We ran PBEsol on the (001) surface of RuNi2Si6 (space group Immm) (17.4 Å film) and found that its average distance from each atom to its closest neighbor is 2.341 angstrom, its height difference between the highest and lowest nuclei in the film is 15.60 angstrom and its minimum nearest-neighbour distance is 2.306 angstrom.
When triclinic Sc6YGaN8 (space group P-1) is calculated with r2SCAN (remark: doubtful), the electron band mass is 0.30 m0.
When monoclinic Pb2Be2MgS5 (space group C2/m) is calculated with PBE, the mean atomic volume is 25 A^3/atom.
We ran SCAN on a substitutional N dopant in orthorhombic carbon (space group Fmmm) (substituted fraction x = 1/48) (remark: doubtful: the moment doesn't fit the electron count, so bands are partly filled on this k-mesh) and found that its theoretical energy of the lowest unoccupied state relative to the highest occupied state is 0.000 eV.
When monoclinic copper germanium sulphide is calculated with B3LYP, the theoretical Eg^dir is 1.230 eV. Experimentally, Cu2GeS3 (Cc) has a band gap of 1.65 eV (powder, 295 K, quantum-efficiency edge).
We ran PBE0@PBE on a neutral Ge-on-Sn antisite defect in rhombohedral ordered Sn1.5Ge1.5N4 (space group R3) (supercell of 28 atoms) and found that its theoretical largest energy gap near the Fermi level is 2.083 eV and its theoretical energy of the lowest unoccupied state relative to the highest occupied state is 2.083 eV.
We ran MS2 on monoclinic YLuSi2O7 (space group C2) and found that its hole effective mass (harmonic mean over directions) is 2.507 m0.
When trigonal YScInN3(11-20) surface (space group P3m1) (5.0 Å slab) is calculated with PET-OMAD-S+D3(BJ) (machine-learned potential), the specific surface energy is 2.8 J m⁻².
We ran PBEsol on tetragonal ordered In0.5Ga0.5Se (space group P4/mmm) and found that its theoretical bandgap energy is 0.0 eV.
We ran PET-OMAD-S (machine-learned potential) on monoclinic SnSi4GeC6 (space group Cm) and found that its isotropic aggregate VP is 9.114 km/s, its polycrystalline shear wave velocity is 5.549 km/s and its θD from the mean sound velocity is 809.3 K.
When trigonal Hf2TiC3 (space group P-3m1) is calculated with PBEsol, the elastic modulus C33 is 476.9 GPa, the elastic modulus C44 is 197.7 GPa, the polycrystalline Poisson's ratio ν (Hill average) is 0.208, the isotropic aggregate VP is 6.891 km/s, the polycrystalline shear wave velocity is 4.183 km/s and the θD from the mean sound velocity is 608.9 K.
When a Ga atom occupying a Ge lattice site in monoclinic ordered Ge0.2Si0.8 (space group C2/m) (substituted fraction x = 1/6) is calculated with PET-OMAD-S (machine-learned potential), the energy of substitution is 0.3 eV.
We ran r2SCAN on tetragonal Ni2TlSe2(101) surface (space group I4/mmm) (3.7 Å slab) and found that its electron work function is 4.5 eV.
When trigonal ordered HfTe0.5Se1.5 (space group P-3m1) is calculated with rev-vdW-DF2, the mean density of states in a window of roughly ±0.4 eV centred on EF is 0.131 states/eV per atom.
We ran PET-MAD-S 1.6 (machine-learned potential) on BeGeAs2 (space group R3m) and found that its mean atomic volume is 20 A^3/atom.
When HfZrNb2W2 (space group Pmma) is calculated with PBEsol (remark: doubtful), the mean density of states in a window of roughly ±0.4 eV centred on EF is 0.890 states/eV per atom.